* ZrNb5N6 [R32]: optB88-vdW theoretical band gap 0.00 eV
* lead monosulfide [Cmcm]: AM05 theoretical band gap 1.05 eV [observed: PbS (Fm-3m): band gap 0.41 eV (powder, diffuse reflectance)]